According to GGA-PBEsol, Sc2InN3 (C2/m) has an atomic volume of 11.6 Å³/atom. According to GGA-PBEsol, ordered ScAs₀.₅P₀.₅ (P4/mmm) has an atomic volume of 19.0 Å³/atom. According to EAM (force field), AlCu (P-6m2) has an atomic volume of 12.8 Å³/atom. As measured, AlCu (C2/m) has a volume of 14.03 Å³/atom (diffraction). According to DFT-LDA, B8 magnesium telluride has an atomic volume of 25.1 Å³/atom. Experimentally, MgTe (P63mc) has a volume of 32.42 Å³/atom (diffraction). According to r2SCAN+D3(BJ), Bi4S4ICl3 (Pm) has an atomic volume of 27.2 Å³/atom. According to rVV10, WSeTe (P6₃mc) has an atomic volume of 23.8 Å³/atom. At the r²SCAN level, chalcopyrite cadmium tin arsenide (I-42d) shows an atomic volume of 28.4 Å³/atom. According to SevenNet-0 (machine-learned potential), Sn₂CSi₅ (Cm) has an atomic volume of 20.2 Å³/atom. According to PET-MAD-S 1.6 (machine-learned potential), VGe₂Sb (R3m) has an atomic volume of 19.8 Å³/atom. At the PET-MAD-S 1.6 (machine-learned potential) level, Pt₂Si₃ (P6₃/mmc) shows an atomic volume of 15.9 Å³/atom. According to MACE-MPA-0 (machine-learned potential), ordered W₀.₅Mo₀.₅Si₂ (C2/m) has an atomic volume of 13.5 Å³/atom. According to GGA-PBE, rhombohedral Bi (R-3m) has an atomic volume of 36.8 Å³/atom. Experiment gives it a volume of 35.38 Å³/atom (diffraction). At the GGA-PBE level, ordered Na₀.₇₅Li₀.₂₅C (Pmm2) shows an atomic volume of 16.7 Å³/atom. According to GGA-PBEsol, tungsten diphosphide (WP₂) (P-6m2) has an atomic volume of 16.2 Å³/atom. Measurements on WP2 (Cmc21) find a volume of 14.64 Å³/atom (diffraction). At the PET-OMat-S (machine-learned potential) level, Mo₂Ga₅ (P4/mbm) shows an atomic volume of 16.3 Å³/atom. According to GGA-PBEsol, NaMgP (Cmc2₁) has an atomic volume of 24.5 Å³/atom. At the MACE-MPA-0+D3(BJ) (machine-learned potential) level, CdTlIn₃As₄Se (R3m) shows an atomic volume of 29.1 Å³/atom. According to DFT-LDA, Sn4Sb2BrCl (P2/m) has an atomic volume of 28.9 Å³/atom. At the GGA-PBEsol level, PtS-type platinum(II) oxide shows an atomic volume of 12.7 Å³/atom. In the lab, it shows a volume of 12.34 Å³/atom (diffraction). At the GGA-PBE level, ZrGeSi₂N₄O₂ (P1) shows an atomic volume of 14.3 Å³/atom. According to GGA-PBEsol, Si₆Ge₅C (P1) has an atomic volume of 19.1 Å³/atom. According to GGA-PBE, Mg2AlIn3S8 (R-3m) has an atomic volume of 22.1 Å³/atom. At the bond-order (force field) level, ordered Cd₀.₅Zn₀.₅Te (Pmn2₁) shows an atomic volume of 30.6 Å³/atom. At the r²SCAN level, W₂MoTeO₁₂ (P1) shows an atomic volume of 13.3 Å³/atom.